{"compound": "MoNbN₂", "space_group": "P-6m2", "method": "DFT-PBEsol", "remark": "without LO-TO splitting", "highest optical phonon frequency at Γ [cm⁻¹]": 643}
{"compound": "Ti₄CaSrBa₂O₁₂", "space_group": "I4/mmm", "method": "DFT-HSE06", "computed E_g [eV]": 3.20}
{"compound": "Pd₂BaPAs", "space_group": "P4/mmm", "method": "PET-OMAD-S (machine-learned potential)", "K_0 [GPa]": 58}
{"compound": "ordered Si₀.₅Ge₀.₅(100) surface", "space_group": "Pnma", "system": "hydrogen-terminated film, 13.1 Å thick", "method": "DFT-HSE06", "computed E_g^dir [eV]": 1.230}
{"compound": "Au₃Ni₂Fe₃", "space_group": "P2/m", "method": "DFT-PBEsol", "remark": "doubtful: it includes the strain energy of another functional's geometry", "formation energy from the elements [eV atom⁻¹]": 0.17}
{"compound": "Al2Cu", "system": "(101) film, about 8 Å thick", "method": "DFT-r2SCAN", "electron work function [eV]": 4.53}
{"compound": "Sn₂TiSiO₈", "space_group": "P3m1", "method": "DFT-r2SCAN", "harmonic average of the effective mass of holes over crystal directions [m_0]": 3.095}
{"compound": "FeCoNi2", "space_group": "Pmm2", "system": "(110) surface, 8.1 Å film", "method": "DFT-PBE", "average nearest-neighbor distance ⟨d_NN⟩ [angstrom]": 2.440, "slab thickness between the outermost nuclei [angstrom]": 6.143, "minimum nearest-neighbour distance [angstrom]": 2.419}
{"compound": "Si₂CGe(100) surface", "space_group": "Pmn2₁", "system": "film thickness 8.4 Å", "method": "DFT-PBE", "E_vac − E_CBM [eV]": 4.54}
{"compound": "ordered Hf₀.₂₅Zr₀.₇₅O₂", "space_group": "Pmm2", "method": "revPBE", "computed largest energy gap near the Fermi level [eV]": 4.009, "computed E_gap (HOMO-LUMO) [eV]": 4.009}
{"compound": "GaCaN", "space_group": "P4/nmm", "method": "DFT-PBEsol", "formation energy from the elements [eV atom⁻¹]": -0.82}
{"compound": "ordered GaSe₀.₅S₀.₅", "system": "neutral Se-on-S antisite (SeS) in a sheet, periodic cell with 36 atoms", "method": "DFT-PBE", "remark": "doubtful", "valence band maximum below the vacuum level [eV]": 6.14}
{"compound": "lanthanum hexaboride (LaB₆)", "space_group": "Pm-3m", "system": "neutral La self-interstitial (Laᵢ), supercell size: 28 atoms, chemical potential limit: La-rich", "method": "DFT-PBEsol", "formation enthalpy [eV]": 10.50}
{"compound": "ZrNiSi2", "space_group": "Pmn21", "method": "DFT-PBE", "electronic density of states near the Fermi level (within about 0.2 eV) [states/eV per atom]": 0.294}
{"compound": "AlBNAs(11-20) surface", "space_group": "R3m", "system": "film thickness 9.8 Å", "method": "DFT-r2SCAN", "E_vac − E_CBM [eV]": 3.83}
{"compound": "beta-GaSe", "space_group": "P63/mmc", "system": "sheet, 3 layers", "method": "HSE06@PBE", "computed E_g^dir [eV]": 2.164, "observed": "bulk GaSe (P63/mmc): smallest direct gap = 1.97 eV (powder, diffuse reflectance)"}